DFT results

WMoS3Se, 2D slab, -1% uniaxial strain in its plane, at right angles to a shortest lattice vector by HSE => theoretical direct band gap 2.191 eV, harmonic average of the effective mass of holes over crystal directions 0.445 m₀, E(ε) − E(0) 1.302 meV per atom, uniaxial stress (tension positive) -1.446 N/m
HgB4O7 (Cmcm) by DD-r2SCANH => theoretical direct band gap 6.400 eV
SrCu6F8 (R-3), +2.25% biaxial strain in the (0001) plane by evGW0@r2SCAN => theoretical direct band gap 2.005 eV
BAl3As2P2 (Pm) by HSE06@PBE => theoretical direct band gap 1.404 eV
YBrClI (P-1), +0.5% uniaxial strain along [010] by HSE06+D3(BJ) => theoretical direct band gap 3.633 eV
C13H10N4S5 (C2) by HSE06+D3(BJ) => theoretical direct band gap 1.235 eV
CaAl2S4 (I422), +0.8% uniaxial strain along [100] by HSE => theoretical direct band gap 4.776 eV; vs experimental value: unstrained CaAl2S4 (Fddd): band gap = 4.83 eV (single crystal, 13 K, optical absorption)
ullmannite-type IrBiS, -3.6% uniaxial strain along [001], other dimensions held by DD-r2SCANH => theoretical direct band gap 1.550 eV